Simulation summary

At the r2SCAN level, CaCrCoC2 in I-4m2 (spins 120° spiral) (remark: doubtful) shows a cell volume per atom of 12.3 Å³/atom.

According to vdW-DF, AuGe2Pd8 in C2/m has a density of electronic states g(E) within roughly 0.4 eV on either side of the Fermi level of 0.443 states/eV per atom.

According to r2SCAN, Be2F5K in C2 (-1% uniaxial strain along [001]) has an elastic strain energy of 0.272 meV/atom and a longitudinal stress in uniaxial tension (+) or compression (−) of -0.244 GPa.

According to LDA, Cl4K2Ni in I4/mmm has a net spin moment of 0.07 μB per atom.

According to HSE06, B2 GaRu in Pm-3m has a density of electronic states g(E) within roughly 0.2 eV on either side of the Fermi level of 0.534 states/eV per atom and an average v_F of 8.160 10⁵ m/s.

According to rev-vdW-DF2, AuCl3 in P21/c (-1% biaxial strain in the (001) plane) has a calculated smallest direct gap of 1.107 eV.

According to HSEsol, B3InNP3 in Pm (at 12 GPa) has a calculated band-gap energy of 0.00 eV.

According to MS-PBEl, Bi2NbSi2Zr in P4mm has a formation energy per atom of -0.31 eV/atom.

Experiment gives unstrained SSn (orthorhombic puckered-layer (Pmcn), Pnma) a smallest direct gap of 1.28 eV (300 K, polarized reflection/transmission). At the SCAN level, β-SSn (+1.6% uniaxial strain along [010], other dimensions held) (remark: doubtful: the k-points may have missed a band edge, or a crossing of bands) shows a calculated smallest direct gap of 0.958 eV.

Measurements on Al2Se4Zn (I-4) find a band gap of 3.52 eV (13 K, optical energy gap). According to vdW-DF3-opt2, Al2Se4Zn in R3m has a calculated band-gap energy of 0.00 eV.

According to Stillinger-Weber (force field), SSe2TeZn4 in P1 has a G_H of 33.74 GPa, a Young's modulus (Voigt–Reuss–Hill average) of 88.62 GPa, a highest phonon frequency at q = 0 for the cell used in the calculation of 423.0 1/cm, a total energy with respect to the Pm configuration with 62% unlike-atom pairs of -4.719 meV/atom, a Poisson's ratio (Voigt–Reuss–Hill average) of 0.313 and a longitudinal wave speed c_L in a polycrystal of 4.932 km s⁻¹.

According to PBEsol, CoTe4Ti2 in C2/m has a density of electronic states g(E) within roughly 0.2 eV on either side of the Fermi level of 0.712 states/eV per atom, a G_H of 49.11 GPa, a Young's modulus (Voigt–Reuss–Hill average) of 122.8 GPa, a Poisson's ratio (Voigt–Reuss–Hill average) of 0.250, a longitudinal wave speed c_L in a polycrystal of 4.454 km s⁻¹ and a S-wave velocity of the polycrystalline material of 2.571 km s⁻¹.

According to HSE06+D3, C6N6S3 in P21 (at 2 GPa) has a calculated smallest direct gap of 2.304 eV and a harmonic average of the effective mass of holes over crystal directions of 2.606 m0.

According to r2SCAN, Ag4Au5Cu in P2/m has a lattice parameter a of 7.090 Å, a lattice constant b of 2.903 Å, a unit cell dimension c of 8.398 Å, a calculated density of 14.58 g/cc, a mean nearest-neighbor separation of 2.778 Å and a lattice parameter β (conventional cell) of 102.8 °.

According to PBEsol, Ag2BaCu2EuGe4 in C222 (+1% uniaxial strain along [001]) has a longest Ge–X distance (X = first-shell neighbor) of 2.582 Å and a mean ε_trans of -0.315 %.

At the CHGNet 0.3.0 (machine-learned potential) level, PdNi2In in P4/mmm (+2% biaxial strain in the (001) plane) shows a cell volume per atom of 14.4 Å³/atom.

In experiments on unstrained CuGaS2 (I-42d), the volume is 18.75 Å³/atom (diffraction). According to r2SCAN, chalcopyrite CuGaS2 (-2% uniaxial strain along [110]) has a cell volume per atom of 18.4 Å³/atom.

According to HSE12s, C10H24Cu2N4O8 in P-1 (at 2 GPa) (remark: not the ground state) has a net spin moment of 0.04 μB per atom.

According to PET-OMat-S (machine-learned potential), Sc2MnS in Cmcm (remark: doubtful: it relaxed to a cell whose proportions differ from the given one's by over 8%) has a minimum optical phonon frequency ω_min at the Γ point (imaginary modes negative) of 92.09 1/cm.

At the SevenNet-0 (machine-learned potential) level, InLu3O6 in R-3 (remark: without LO-TO splitting) shows a highest-frequency Γ mode without LO–TO splitting of 600 1/cm.

According to PBEsol, At3Bi in R-3 (remark: doubtful: it includes the strain energy of another functional's geometry) has a formation energy per atom of -0.52 eV/atom.

According to WC, Hf2Si in I4/mcm (-3% uniaxial strain along [100]) has a density of electronic states g(E) within roughly 0.2 eV on either side of the Fermi level of 0.427 states/eV per atom.

According to HSE06, Ti3CrSe8 in P-3m1 has a net spin moment of 0.21 μB per atom.

At the PBEsol level, AsBeNa in P63/mmc (+2% biaxial strain in the (10-10) plane) shows an elastic strain energy of 4.247 meV/atom and an average in-plane stress (σ_xx + σ_yy)/2 (tensile > 0) of 2.030 GPa.

According to LDA, MnNi4PtRu2 in P4/mmm has a B_0 of 274 GPa.

According to HSEsol, La2GaAl2Sn in P-6m2 has a density of electronic states g(E) within roughly 0.2 eV on either side of the Fermi level of 0.342 states/eV per atom.

At the LDA level, C10H4N2S2 in P-1 (+1% biaxial strain in the (010) plane) shows an effective mass of electrons of 2.36 m0.

At the SG4 level, Ba2BrC2 in C2/c shows a calculated band-gap energy of 0.00 eV.

At the TM level, Mg8RhU2 in P4/mmm shows a density of electronic states g(E) within roughly 0.4 eV on either side of the Fermi level of 1.124 states/eV per atom, a spin polarization near the Fermi level of 31.07 % and a maximum local spin moment of 2.675 μB.

According to r2SCAN, Co3NiPt2 in P3m1 has a cell volume per atom of 12.6 Å³/atom.

At the PET-OMat-S (machine-learned potential) level, Ni3PdPt4 in I4/mmm (+0.5% biaxial strain in the (110) plane) shows an elastic strain energy of 0.716 meV/atom and an average in-plane stress (σ_xx + σ_yy)/2 (tensile > 0) of 1.629 GPa.

At the PBEsol level, beta-Si3N4 in P63/m (-2.4% uniaxial strain along [0001]) shows an elastic strain energy of 10.02 meV/atom and a longitudinal stress in uniaxial tension (+) or compression (−) of -12.67 GPa.